First-principles data

| formula | space group | method | remark | result | observed |
|---|---|---|---|---|---|
| orthorhombic PtRuTe4 | Pmn2_1 | r2SCAN | - | magnetic moment 0.00 μ_B/atom | - |
| trigonal SmMg2Cu2Sb3 | P3m1 | r2SCAN | 4f moments left out | magnetic moment 0.00 μ_B/atom | - |
| trigonal Mg2BeF6 | P-31m | r²SCAN0 | - | magnetic moment 0.00 μ_B/atom | - |
| tetragonal AlPS4 | P-42c | r²SCAN+rVV10 | - | magnetic moment 0.00 μ_B/atom | - |
| monoclinic Co3O2(BO3) | P2/m | r²SCAN+U | - | largest atom-resolved magnetic moment 2.53 μB; unsigned degree of spin polarisation at EF 100 % | Co3O2(BO3) (Pbam): ordered moment = 3.8 μB (for Co, the largest of four cobalt sites, at a low temperature, by neutron diffraction) |
| MnO(OH) | Pnma | PBEsol+DMFT at 600 K, paramagnetic | - | largest instantaneous local magnetic moment along one axis from DMFT 3.99 μB; maximum persistent local magnetic moment along one axis in the paramagnetic state (DMFT) 3.9 μB; DMFT band gap in the paramagnetic phase 2.0 eV | - |
| Li3Ba2Mn3As5 | I-4m2 | r2SCAN | - | magnetic moment 1.00 μ_B/atom | - |
| tetragonal LiCaWF8 | I-4 | r²SCAN+U | - | volume 12.1 Å³/atom | - |
| M-type LuTaO4 | C2/c | r2SCAN | without LO-TO splitting | highest optical phonon frequency at Γ 818 cm-1 | - |
| trigonal La9Mn2I8 | P-3m1 | PBE | - | volume 31.6 Å³/atom | - |
| monoclinic BaVS3 | C2/c | r2SCAN | - | volume 23.4 Å³/atom | BaVS3 (P63/mmc): volume = 22.06 Å³/atom (diffraction) |
| BaLaTi2O5 | P4/mmm | r2SCAN | the magnetic order is undecided | largest atom-resolved magnetic moment 0.19 μB; magnetization 0.05 T; unsigned degree of spin polarisation at EF 9 %; energetic preference for ferromagnetism over the lowest-lying alternative ordering 2 meV per magnetic atom | - |